Simulation summary

Cs2LiAlCl6 (P-3m1), Sn on the Al site (Sn_{Al}), 25% Sn / DFT-HSE06 / lattice parameter a: 7.364 angstrom / lattice parameter c: 6.183 angstrom / average distance from the impurity site to the 6 nearest atoms: 2.604 angstrom / ΔV_atom/V_atom: 2.615 %
Mo8P5 (Pm), Sb on the P site (Sb_{P}) (site 3 of 5), 1 in 10 / PET-MAD-S 1.6 (machine-learned potential) / substitution energy E_sub: 2.8 eV
ordered Mg0.25Zn0.75O (Cmcm), Cu on the Mg site (Cu_{Mg}), 1 in 4 / DFT-r2SCAN / calculated max. energy gap near E_F: 0.617 eV / calculated E_gap (HOMO-LUMO): 0.617 eV; vs experimental value: Mg0.25Zn0.75O (alloy, P63mc): band gap = 3.83 eV (film, optical absorption)
Nb6IrAu (Pm-3) / DFT-r2SCAN / average volume per atom: 17 A^3/atom